First-principles data

Within PBEsol, monoclinic gallium tribromide (GaBr₃) (P2₁/c) is found to have a lattice parameter a of 8.983 angstrom, a b of 5.785 angstrom, a c of 11.041 angstrom and a lattice angle β of 107.65 degrees.

antifluorite lithium telluride (Fm3̄m) was studied in HSE06, corrected for spin-orbit coupling, where its computed energy band gap equals 2.9 eV.

orthorhombic YFeO3 (Pnma) was studied in PBE, where its V/N equals 11 Å3/atom. Experiment gives it a volume of 11.19 Å³/atom (diffraction).

Within B3LYP, rhombohedral YFe₃ (R3̄m) is found to have a V/N of 17 Å3/atom.

Within r2SCAN-L, tetragonal Zr₂Ga (I4/mcm) is found to have an enthalpy of formation of -0.5 eV/atom. Experiment gives it a formation enthalpy of -160.2 kJ/mol (powder, high-temperature direct synthesis calorimetry).

AlB2-type VB2 (P6/mmm) was studied in vdW-DF-cx, where its lattice parameter a equals 2.991 angstrom and its c equals 3.004 angstrom. As measured, it has a = 3.01, c = 3.07 Å (C32).

Within r2SCAN+D4, RbCaF3 (Pm-3m) is found to have an elastic constant C33 of 123 GPa, an elastic constant C44 of 20.9 GPa and an elastic constant C66 of 20.9 GPa.

Cr2GaC (P63/mmc) was studied in vdW-DF3-opt2, where its V/N equals 11 Å3/atom.